cesium lanthanum zinc telluride (CsLaZnTe3) [Cmcm] was studied in r²SCAN+rVV10, where its atomic volume equals 38.2 A^3/atom. When CsLaZnTe3 (Cmcm) is measured, the volume is 37.97 Å³/atom (153 K, diffraction).